Calculated properties

formula & symmetry & method & result & experiment \\
\hline
CaY2Te4 & P2/m & HSE06 hybrid DFT & computed least direct gap 1.22 eV & - \\
PbBiO2Cl & Cmcm & HSE06 hybrid DFT & computed least direct gap 3.02 eV & optical gap 2.45 eV (at an unstated temperature, by diffuse reflectance, on a powder) \\
Ruddlesden–Popper Sr3Ti2O7 & - & PBE0 & computed least direct gap 4.50 eV; computed band gap with spin-orbit coupling 4.22 eV; density 5.09 g/cm³; energy above competing phases -2 meV/atom & band gap 3.2 eV (layered perovskite) \\
LiSnP & P63mc & HSE06 hybrid DFT & computed least direct gap 1.53 eV; computed band gap with spin-orbit coupling 0.90 eV & - \\